{"formula": "cubic GaSb", "case": "on the lattice of GaBi", "xc": "DFT (PBE)", "remark": "without LO-TO splitting", "top zone-centre optical mode [cm-1]": 183, "measured": "GaSb (F-43m): highest zone-centre phonon 226 cm⁻¹ (by Raman scattering, on a bulk sample)"}
{"formula": "Mg3Sb2P4", "sg": "P-43m", "case": "+3.6% biaxial strain in the (001) plane, other dimensions held", "xc": "MACE-MPA-0 (machine-learned potential)", "remark": "without LO-TO splitting", "top zone-centre optical mode [cm-1]": 234}
{"formula": "MoTe2", "case": "sheet", "xc": "r²SCAN+rVV10", "remark": "without LO-TO splitting", "top zone-centre optical mode [cm-1]": 294}
{"formula": "rhombohedral BaTiO3", "sg": "R3m", "case": "-2.4% biaxial strain in the (0001) plane", "xc": "rigid-ion Morse (force field)", "remark": "doubtful; without LO-TO splitting", "top zone-centre optical mode [cm-1]": 702, "measured": "unstrained BaTiO3 (R3m): highest zone-centre phonon 522 cm⁻¹ (single crystal, Raman scattering)"}
{"formula": "Mg5ZnSe6", "sg": "C2/m", "xc": "MACE-MPA-0 (machine-learned potential)", "remark": "without LO-TO splitting", "top zone-centre optical mode [cm-1]": 323}
{"formula": "Ga5ScN6", "sg": "R3", "xc": "GFN1-xTB (tight binding)", "remark": "without LO-TO splitting", "top zone-centre optical mode [cm-1]": 522}
{"formula": "PbCuS2", "sg": "P4/mmm", "xc": "DFT (LDA)", "remark": "without LO-TO splitting", "top zone-centre optical mode [cm-1]": 321}
{"formula": "rock-salt NbC", "sg": "Fm-3m", "xc": "optB88-vdW", "remark": "without LO-TO splitting", "top zone-centre optical mode [cm-1]": 515, "measured": "zone-centre TO phonon 17 THz (zone-centre optical mode, TO and LO not distinguished)"}
{"formula": "HfNiGe", "sg": "F-43m", "xc": "DFT (PBEsol)", "remark": "without LO-TO splitting", "top zone-centre optical mode [cm-1]": 250}
{"formula": "1T-HfSe2", "case": "-1.5% biaxial strain in the (0001) plane", "xc": "PBE+D3(BJ)", "remark": "without LO-TO splitting", "top zone-centre optical mode [cm-1]": 226}
{"formula": "ordered Si0.5Ge0.5", "sg": "P-3m1", "case": "+1.5% biaxial strain in the (0001) plane", "xc": "Tersoff (force field)", "remark": "without LO-TO splitting", "top zone-centre optical mode [cm-1]": 486, "measured": "Si0.5Ge0.5 (diamond-type random alloy, Fd-3m): highest zone-centre phonon 490 cm⁻¹ (film, 300 K, Raman scattering)"}
{"formula": "LaYGa2O6", "sg": "P4/mmm", "xc": "SevenNet-0 (machine-learned potential)", "remark": "without LO-TO splitting", "top zone-centre optical mode [cm-1]": 715}
{"formula": "LiNbO3-type MgSiO3", "xc": "MACE-MPA-0 (machine-learned potential)", "remark": "without LO-TO splitting", "top zone-centre optical mode [cm-1]": 823, "measured": "MgSiO3 (R-3): highest zone-centre phonon 802 cm⁻¹ (powder, 293 K, Raman spectroscopy)"}
{"formula": "TiTaCu2", "sg": "Fm-3m", "xc": "EAM (force field)", "remark": "without LO-TO splitting", "top zone-centre optical mode [cm-1]": 258}
{"formula": "ordered GaSe0.5S0.5", "case": "sheet", "xc": "PET-OMAD-S (machine-learned potential)", "remark": "without LO-TO splitting", "top zone-centre optical mode [cm-1]": 332}
{"formula": "ordered Sn0.5Ge0.5O2", "sg": "Cmmm", "case": "+1.8% shear strain between [001] and [010]", "xc": "rigid-ion Morse (force field)", "remark": "without LO-TO splitting", "top zone-centre optical mode [cm-1]": 918}